Computed values

r2SCAN meta-GGA predicts that hexagonal Pt3V (space group P63/mmc, hexagonal) has a volume per atom of 15 Å³ per atom. Experiment gives Pt3V (Pm-3m) a volume of 14.49 Å³/atom (diffraction).

HSE06 hybrid DFT predicts that Ta5Mn4Ni (space group P4/mmm) has a volume per atom of 14 Å³ per atom.

PET-MAD-S 1.6 (machine-learned potential) predicts that monoclinic SnGe5 (space group Cm, monoclinic) (at a pressure of 2 GPa) has a volume per atom of 24 Å³ per atom.

r2SCAN meta-GGA gives trigonal BiMnKCl6 (space group P312, trigonal) (ferromagnetic configuration) a volume per atom of 30 Å³ per atom.